With r²SCAN, we obtain for β-lanthanum scandium borate a V/N of 11.1 A^3/atom. Measurements on LaSc3(BO3)4 (Cc) find a volume of 11.10 Å³/atom (diffraction).
With r²SCAN, we obtain for La4MgZn [P4/mmm] a formation energy of -0.16 eV/atom.
Calculations on Yb5Pd2 [C2/c] with r²SCAN yield a second-order elastic constant C46 of 0.2 GPa.
Calculations on CaScIn [Pnma] with r²SCAN yield a volume-normalized absorption cross section of a small nanosphere in water (400–700 nm) of 26 μm²/μm³ and a volume-normalized absorption cross section of a small nanosphere in water (700–1350 nm) of 4.5 μm²/μm³.
Calculations on BaLaCuTe3 [Pnma] with r2SCAN+rVV10 yield a second-order elastic constant C11 of 68.1 GPa, a second-order elastic constant C12 of 17.4 GPa, a second-order elastic constant C13 of 26.8 GPa, a second-order elastic constant C22 of 76.8 GPa, a second-order elastic constant C23 of 28.1 GPa and a second-order elastic constant C33 of 47.2 GPa.
Calculations on Sr2Ag4ZnSn3 [P-4m2] with r²SCAN yield a bare intraband plasma frequency ħω_p of 4.75 eV, a minimum unscreened plasma energy over polarizations of 4.12 eV, a lowest plasmon energy ħω_pl of 11.02 eV, a plasmonic figure of merit −ε′/ε″ at 633 nm of 0.72, a solar absorptance of an opaque sample of 35 % and a daylight transmittance of a 10 nm film of 39 %.
Calculations on RbCdPO4 [P21/m] with r²SCAN yield a formation energy of -2.18 eV/atom.
With r2SCAN+U+rVV10, we obtain for In2GaCrBr6 [R-3] a formation energy of -0.76 eV/atom.
Calculations on Pd4Ag3Ga [I4/mmm] with r²SCAN yield a number of electrons in occupied 4d states per Pd atom of 9.4, an EF-referenced center of mass of the occupied Pd 4d partial DOS of -2.51 eV, a number of electrons in occupied 4d states per Ag atom of 9.8, an EF-referenced center of mass of the occupied Ag 4d partial DOS of -4.45 eV, a number of electrons in occupied 4s states per Ga atom of 1.3 and an EF-referenced center of mass of the occupied Ga 4s partial DOS of -6.77 eV.
Calculations on CrMnFeSb [F-43m] with r²SCAN yield an ε″ (interband, 3 eV) of 22 and an ε″ (interband, 5 eV) of 9.2.
Calculations on Y2Au4CdIn [P4/mmm] with r²SCAN yield an ε″ (interband, 3 eV) of 6.1 and an ε″ (interband, 5 eV) of 6.6.
Calculations on GdY3S6 [P21/m] with r²SCAN yield a valence band effective density of states Nv at 300 K of 2.8e+19 cm⁻³, a spacing between the uppermost valence band and the next one of like spin of 0.35 eV and an energy offset to the valence-band maximum of the other spin channel of 0.00 eV.
With r²SCAN, we obtain for L12 NbZn3 a volume-normalized absorption cross section of a small nanosphere in water (400–700 nm) of 13 μm²/μm³ and a volume-normalized absorption cross section of a small nanosphere in water (700–1350 nm) of 8.4 μm²/μm³.
With r2SCAN+U, we obtain for Mn2PuO6 [Pnnm] a m(Mn) of 3.36 μB and a m(Pu) of 2.07 μB.
With r²SCAN, we obtain for Ag2NbV2S6 [P-1] a formation energy of -0.89 eV/atom.
Calculations on CsPb2NpCl8 [P-1] with r2SCAN+U yield a main component Vzz of the EFG tensor at Cs of -8.10 ×10²¹ V/m², an EFG asymmetry parameter η at the Cs site of 0.35, an abs(CQ) for Cs of 0.672 MHz, a highest Cs NQR frequency of 0.142 MHz, a main component Vzz of the EFG tensor at Pb of -14.7 ×10²¹ V/m² and an EFG asymmetry parameter η at the Pb site of 0.39.
With r²SCAN, we obtain for BaInIrO6 [P312] a number of electrons in occupied 5p states per Ba atom of 5.9, an EF-referenced center of mass of the occupied Ba 5p partial DOS of -10.88 eV, a number of electrons in occupied 5s states per In atom of 0.5, an EF-referenced center of mass of the occupied In 5s partial DOS of -4.88 eV, a number of electrons in occupied 5p states per In atom of 0.6 and an EF-referenced center of mass of the occupied In 5p partial DOS of -3.78 eV.
With r²SCAN, we obtain for TmWC2 [Pnma] a second-order elastic constant C11 of 411 GPa, a second-order elastic constant C12 of 134 GPa, a second-order elastic constant C13 of 151 GPa, a second-order elastic constant C22 of 342 GPa, a second-order elastic constant C23 of 150 GPa and a second-order elastic constant C33 of 415 GPa.
With r²SCAN, we obtain for YMg9Cu2 [I4_1/amd] an yttrium 4d density of states at the Fermi energy per eV per yttrium atom of 1.40 and a copper 3d density of states at the Fermi energy per eV per copper atom of 0.046.
Calculations on C32H24N6O2 [P-1] with r2SCAN+rVV10 yield a formation energy of -0.02 eV/atom.
With r2SCAN with spin–orbit coupling, we obtain for silver thiogallate (AgGaS2) [Pmn2_1] an energy separation of the spin-split valence bands of 0.00 meV, a spin-splitting parameter α of the valence band of 0.12 eV Å, a spin splitting of the conduction band of 0.00 meV and a conduction-band spin-splitting coefficient α of 0.23 eV Å.
With r²SCAN, we obtain for KPa(PO4)2 [P-3] an average Bader charge of K of 0.92 e, an average Bader charge of Pa of 3.15 e, an average Bader charge of P of 3.86 e and an average Bader charge of O of -1.47 e.
With r2SCAN+rVV10, we obtain for ordered Cs1.5K0.5InCl3 [C2/m] a computed bandgap of 3.23 eV.
With r²SCAN, we obtain for LaMo2B6 [Immm] a V/N of 10.7 A^3/atom.